DFT results

- Al2P2Se5S (space group Cm): PET-OMAD-S+D3(BJ) (machine-learned potential) volume 22.8 Å³ per atom
- AgCu3Pt2 (space group P3m1): PET-OMat-S (machine-learned potential) volume 14.2 Å³ per atom
- In3As2S (space group P-3m1): TM volume 22.0 Å³ per atom
- CrB-type CaSi, -3% strain applied along the [100] axis: r2SCAN volume 23.3 Å³ per atom; vs measured: unstrained CaSi (Cmcm): volume = 24.22 Å³/atom (diffraction)
- ZnAl2O4 spinel (space group Fd-3m): vdW-DF volume 10.1 Å³ per atom; vs measured: volume = 9.46 Å³/atom (diffraction)
- MoNi6Al (space group P4/mmm): PBEsol volume 11.2 Å³ per atom
- CdTaN2 (space group P4/mmm): r2SCAN volume 11.7 Å³ per atom
- Sc2FeRuIn2 (space group Amm2), +3.6% uniaxial strain along [100]: LDA volume 17.0 Å³ per atom
- 4H-SnS2, biaxial ε∥ = +4.5%, (0001) plane: r²SCAN+rVV10 volume 24.2 Å³ per atom
- Ag2CdZn3AlGaS8 (space group P1): r2SCAN volume 21.2 Å³ per atom
- FeTaCSe2 (space group P3m1): BEEF-vdW volume 16.8 Å³ per atom
- SrMg (space group Pmma): vdW-DF3-opt2 volume 35.5 Å³ per atom
- BaPdAlIn (space group R3m): PBEsol volume 26.3 Å³ per atom
- MgZrZn (space group P4/nmm): PBEsol volume 19.1 Å³ per atom
- InCl (space group P63/mmc): vdW-DF3-opt1 volume 38.1 Å³ per atom; vs measured: InCl (P213): volume = 29.56 Å³/atom (diffraction)
- Mo4SnPN2 (space group P-6m2): HISS volume 13.6 Å³ per atom
- RbSrCaO6I (space group R3), at 5 GPa: r2SCAN volume 15.1 Å³ per atom
- Ba3SrAu4Sn2 (space group C2): PBEsol volume 28.5 Å³ per atom
- YZrAs2 (space group R-3m): optB88-vdW volume 22.5 Å³ per atom
- RbAg2RhF6 (space group R-3), biaxial ε∥ = +0.8%, (11-20) plane: SevenNet-l3i5 (machine-learned potential) volume 17.7 Å³ per atom
- CdAlBiSe (space group R3m): PBEsol volume 30.0 Å³ per atom
- Hf2Ta2CN3 (space group Cmmm): r2SCAN volume 11.3 Å³ per atom
- SnGeSi4 (space group Imm2), under 0.5 GPa: PBEsol volume 22.4 Å³ per atom
- Nb3TiC2Sn2 (space group P3m1): TM volume 15.3 Å³ per atom